According to DFT (PBEsol), TiOTe in P3m1 has a density of 5.726 g/cm³, a mean distance to the nearest neighbour of 2.258 Å, a lattice constant a of 3.293 Å, a lattice constant c of 5.912 Å and a mean distance from the Ti site to its 6 nearest neighbours of 2.387 Å.

According to DFT-LDA, Mn3Co4 in R-3m has a density of 9.731 g/cm³, a mean distance to the nearest neighbour of 2.382 Å, a lattice constant a of 2.393 Å, a lattice constant c of 41.35 Å and a mean distance from the Mn site to its 12 nearest neighbours of 2.396 Å.

As measured, HfSiO4 (hafnon, zircon type, I41/amd) has a density of 7 g/cm³. At the DFT (PBE) level, hafnium silicate in P-4m2 shows a density of 7.213 g/cm³ and a lattice constant a of 3.326 Å.

In experiments on unstrained TiN (cubic, Fm-3m), the density is 5.4 g/cm³ (293 K). According to DFT (PBEsol), titanium nitride (+1.5% uniaxial strain along [001]) has a density of 5.470 g/cm³, a mean distance to the nearest neighbour of 2.098 Å, a shortest distance from Ti to its first shell of neighbours of 2.098 Å, a longest distance from Ti to its first shell of neighbours of 2.135 Å and a mean transverse strain of -0.267 %.

At the DFT (PBE) level, Pb2Nb2O7 in Fd-3m (-0.8% biaxial strain in the (001) plane) shows a density of 7.567 g/cm³, a mean distance to the nearest neighbour of 2.097 Å, a shortest distance from Nb to its first shell of neighbours of 2.003 Å, a longest distance from Nb to its first shell of neighbours of 2.015 Å and a strain normal to the (001) plane of 0.707 %.

At the r2SCAN meta-GGA level, LuInAl2As4 in P4/mmm shows a density of 6.375 g/cm³, a mean distance to the nearest neighbour of 2.742 Å, a lattice constant a of 3.891 Å, a lattice constant c of 11.07 Å and a mean distance from the Lu site to its 6 nearest neighbours of 2.770 Å.

At the DFT (PBE) level, lutetium niobate in P2_1 shows a density of 7.666 g/cm³, a mean distance to the nearest neighbour of 2.020 Å, a lattice constant a of 5.195 Å, a lattice constant b of 5.191 Å, a lattice constant c of 5.398 Å and a β of the conventional cell of 98.95 °.

According to DFT (PBE), cubic perovskite calcium ruthenium trioxide (remark: not the ground state) has a density of 5.228 g/cm³, a mean distance to the nearest neighbour of 2.121 Å, a lattice constant a of 3.917 Å and a mean distance from the Ca site to its 12 nearest neighbours of 2.769 Å.

At the DFT (PBEsol) level, HfTiN2 in P4/mmm shows a density of 10.11 g/cm³, a mean distance to the nearest neighbour of 2.183 Å, a lattice constant a of 3.094 Å, a lattice constant c of 4.366 Å and a mean distance from the Hf site to its 6 nearest neighbours of 2.186 Å.

At the DFT (PBEsol) level, K2TaVO6 in Amm2 shows a density of 5.484 g/cm³, a mean distance to the nearest neighbour of 1.995 Å, a lattice constant a of 7.592 Å, a lattice constant b of 5.655 Å, a lattice constant c of 5.728 Å and a mean distance from the V site to its 6 nearest neighbours of 1.970 Å.

According to DFT (PBEsol), WTiO4 in P-4m2 has a density of 8.439 g/cm³, a mean distance to the nearest neighbour of 1.992 Å, a lattice constant a of 3.439 Å, a lattice constant c of 4.920 Å and a mean distance from the W site to its 4 nearest neighbours of 1.983 Å.

According to DFT (PBEsol), Si3Sb4 in P6_3 has a density of 4.311 g/cm³, a mean distance to the nearest neighbour of 2.625 Å, a lattice constant a of 10.90 Å, a lattice constant c of 4.280 Å and a shortest distance from Si to another atom of 2.624 Å.

According to DFT (PBE), K4BiPO5 in Amm2 has a density of 3.141 g/cm³, a mean distance to the nearest neighbour of 2.186 Å, a lattice constant a of 6.338 Å, a lattice constant b of 4.339 Å, a lattice constant c of 18.32 Å and a mean distance from the P site to its 2 nearest neighbours of 1.562 Å.

According to PBE+D3(BJ), CuSbF2I2 in P4mm has a density of 5.901 g/cm³, a mean distance to the nearest neighbour of 2.431 Å, a lattice constant a of 3.918 Å, a lattice constant c of 8.747 Å and a mean distance from the I site to its first shell of neighbours of 2.777 Å.

When LaSe (Fm-3m) is measured, a = 6.06 Å (rock-salt). At the DFT-LDA level, rock-salt LaSe in Fm-3m shows a density of 6.775 g/cm³, a mean distance to the nearest neighbour of 2.989 Å, a lattice constant a of 5.978 Å and a mean distance from the Se site to its 6 nearest neighbours of 2.989 Å.

According to DFT (PBEsol), Zn6PAs3 in R-3m has a density of 5.560 g/cm³, a mean distance to the nearest neighbour of 2.464 Å, a lattice constant a of 8.117 Å, a lattice constant c of 10.18 Å and a mean distance from the Zn site to its 4 nearest neighbours of 2.506 Å.

According to DFT (PBE), GeTiO4 in P2_1 has a density of 2.376 g/cm³, a mean distance to the nearest neighbour of 1.763 Å, a lattice constant a of 5.617 Å, a lattice constant b of 9.270 Å, a lattice constant c of 5.682 Å and a β of the conventional cell of 119.3 °.

At the DFT (PBEsol) level, Sr2ZrTiO6 in Pmm2 shows a density of 5.182 g/cm³, a mean distance to the nearest neighbour of 2.079 Å, a lattice constant a of 4.014 Å, a lattice constant b of 7.955 Å, a lattice constant c of 4.117 Å and a mean distance from the Zr site to its 6 nearest neighbours of 2.056 Å.

Experimentally, NiB (CrB type, Cmcm) has a density of 7.13 g/cm³. According to DFT (PBE), nickel monoboride in Pnma (remark: doubtful) has a density of 7.106 g/cm³.

As measured, Ag (P63/mmc) has a = 2.886, c = 10 Å (diffraction). As measured, Ag (cubic, Fm-3m) has a density of 10.49 g/cm³. At the DFT (PBE) level, 4H-silver in P6_3/mmc (started as P63/mmc) shows a density of 10.04 g/cm³, a mean distance to the nearest neighbour of 2.919 Å, a lattice constant a of 2.919 Å, a lattice constant c of 9.669 Å and a shortest distance from Ag to another atom of 2.919 Å.

According to DFT (PBE), Ti5SnC6 in C2/m has a density of 5.542 g/cm³, a mean distance to the nearest neighbour of 2.171 Å, a lattice constant a of 16.16 Å, a lattice constant b of 3.122 Å, a lattice constant c of 5.403 Å and a β of the conventional cell of 109.0 °.

According to DFT (PBEsol), HfSi2Ge3 in Cm has a density of 6.273 g/cm³, a mean distance to the nearest neighbour of 2.442 Å, a lattice constant a of 17.91 Å, a lattice constant b of 3.804 Å, a lattice constant c of 7.634 Å and a β of the conventional cell of 112.9 °.

Experimentally, SrHfO3 (perovskite) has a density of 7.74 g/cm³ (from unit-cell volume). According to DFT (PBE), SrHfO3 in Cmcm has a density of 7.504 g/cm³, a mean distance to the nearest neighbour of 2.195 Å, a lattice constant a of 8.179 Å, a lattice constant b of 8.266 Å, a lattice constant c of 8.225 Å and a shortest distance from Hf to another atom of 2.085 Å.

At the r2SCAN meta-GGA level, CoTiF6 in Fm-3m (-4.5% biaxial strain in the (001) plane) (remark: not the ground state) shows a density of 3.395 g/cm³, a mean distance to the nearest neighbour of 1.840 Å, a shortest distance from Ti to its first shell of neighbours of 1.822 Å and a longest distance from Ti to its first shell of neighbours of 1.870 Å.

According to DFT (PBEsol), Hf3MoC4 in Pm-3m has a density of 12.15 g/cm³, a mean distance to the nearest neighbour of 2.264 Å, a lattice constant a of 4.529 Å and a mean distance from the Mo site to its 6 nearest neighbours of 2.264 Å.

At the DFT (PBEsol) level, Fe3Co2Mn in P-3m1 shows a density of 8.526 g/cm³, a mean distance to the nearest neighbour of 2.427 Å, a lattice constant a of 3.968 Å, a lattice constant c of 4.863 Å and a mean distance from the Mn site to its 14 nearest neighbours of 2.591 Å.

According to DFT (PBE), palladium pernitride in I4_1/amd has a density of 5.858 g/cm³, a mean distance to the nearest neighbour of 2.014 Å, a lattice constant a of 3.935 Å, a lattice constant c of 9.845 Å and a mean distance from the N site to its 3 nearest neighbours of 2.020 Å.

At the DFT (PBEsol) level, FeNi3Si8 in Cmmm shows a density of 4.950 g/cm³, a mean distance to the nearest neighbour of 2.292 Å, a lattice constant a of 7.583 Å, a lattice constant b of 10.70 Å, a lattice constant c of 3.776 Å and a mean distance from the Fe site to its 8 nearest neighbours of 2.281 Å.

According to r²SCAN+D3(BJ), Tl3AlGa2S3Se3 in Cm has a density of 5.995 g/cm³, a mean distance to the nearest neighbour of 2.498 Å, a lattice constant a of 6.618 Å, a lattice constant b of 11.46 Å, a lattice constant c of 8.420 Å and a β of the conventional cell of 105.2 °.

According to DFT (PBE), PtRu3GeSi3 in Pm has a density of 9.483 g/cm³, a mean distance to the nearest neighbour of 2.448 Å, a lattice constant a of 5.772 Å, a lattice constant b of 3.083 Å, a lattice constant c of 6.446 Å and a β of the conventional cell of 90.10 °.

At the DFT (PBE) level, LiFe2CuO6 in R32 (remark: not the ground state) shows a density of 5.038 g/cm³, a mean distance to the nearest neighbour of 1.885 Å, a lattice constant a of 4.998 Å, a lattice constant c of 12.71 Å and a mean distance from the Fe site to its 6 nearest neighbours of 1.883 Å.

When unstrained C (diamond, Fd-3m) is measured, the density is 3.51 g/cm³ (298 K, type I). According to r2SCAN meta-GGA, cubic diamond (carbon) (-1% uniaxial strain along [110]) has a density of 3.567 g/cm³, a mean distance to the nearest neighbour of 1.532 Å, a shortest distance from C to its first shell of neighbours of 1.532 Å, a longest distance from C to its first shell of neighbours of 1.542 Å and a mean transverse strain of 0.060 %.